DFT-r2SCAN run on Mg3Au2Al5 (I4/mmm) finished: theoretical band gap = 0.0 eV
DFT-HSE06 run on AsLi5O (C2/c) finished: theoretical band gap = 2.1 eV
r²SCAN+rVV10 run on B14Se5 (P21/m) finished: theoretical band gap = 2.3 eV
DFT-r2SCAN run on GaMn6Nb6Si4Zn (P3) finished: theoretical band gap = 0.0 eV
DFT-HSE06 run on AuTiO3 (Cmmm) finished: theoretical band gap = 0.0 eV
DFT-HSE06 run on Br3CCs4N (R3m) finished: theoretical band gap = 5.7 eV
DFT-HSE06 run on Be3S2Se4Zn3 (P1) finished: theoretical band gap = 3.9 eV
r²SCAN+rVV10 run on GaSe2Zn (Pm) finished: theoretical band gap = 0.8 eV
r²SCAN+U run on F12HfMn2 (R-3) finished: theoretical band gap = 3.2 eV
HSE06+D3 run on pyrochlore Hg2O7Ru2 finished: theoretical band gap = 1.1 eV
DFT-HSE06 run on Ba2S5Y2 (P21/m) finished: theoretical band gap = 2.2 eV
DFT-r2SCAN run on Cu2RhSc (P63mc) finished: theoretical band gap = 0.0 eV
DFT-r2SCAN run on CoN4VW (P3m1) finished: theoretical band gap = 0.4 eV
DFT-HSE06 run on BiFr5H2 (I4/mcm) finished: theoretical band gap = 0.7 eV
DFT-r2SCAN run on B2Fe5SnZr2 (P4/mbm) finished: theoretical band gap = 0.0 eV
DFT-r2SCAN run on BCr6 (Cmcm) finished: theoretical band gap = 0.0 eV
r²SCAN+U run on Bi4Co3IO14 (Cm) finished: theoretical band gap = 0.4 eV
DFT-r2SCAN run on RbPO3 (C2/c) finished: theoretical band gap = 5.7 eV
DD-RSH-CAM with spin-orbit coupling run on NbO2F (P4mm) finished: theoretical band gap = 6.2 eV [experimental value: NbO2F (alloy, Pm-3m): band gap = 3.29 eV (UV-vis diffuse reflectance)]
DFT-HSE06 run on silver(I) bromide (P63/mmc) finished: theoretical band gap = 1.9 eV [experimental value: AgBr (phase not stated): band gap = 2.68 eV (indirect, T up to about 10 K)]
HSE06 with spin-orbit coupling run on Cd2HgTe3 (Imm2) finished: theoretical band gap = 0.6 eV
r²SCAN+rVV10 run on Ag3Bi2Sn5 (P3m1) finished: theoretical band gap = 0.0 eV
r²SCAN+rVV10 run on Bi7Ge8Hg5 (P21/m), no spin finished: theoretical band gap = 0.0 eV
DFT-HSE06 run on Re(NH3)2O(OH)2·2H2O (C2) finished: theoretical band gap = 2.0 eV
DFT-r2SCAN run on O12SnSr4W2 (R-3) finished: theoretical band gap = 3.7 eV
DFT-HSE06 run on CrMn3NaSe5 (Ama2) finished: theoretical band gap = 1.3 eV
DFT-HSE06 run on CrRb2S2 (Immm) finished: theoretical band gap = 2.7 eV
DFT-r2SCAN run on La3SbSe4Sr (Pnma) finished: theoretical band gap = 0.0 eV
DFT-HSE06 run on AgMg2AlSe4 (I-42m) finished: theoretical band gap = 2.9 eV
r²SCAN+U+rVV10 run on NiO6SbSc2 (P-1) finished: theoretical band gap = 3.3 eV
DFT-HSE06 run on HgMn4Te4 (I4/mmm) finished: theoretical band gap = 2.5 eV
DFT-HSE06 run on CuRb2S2 (Immm) finished: theoretical band gap = 1.4 eV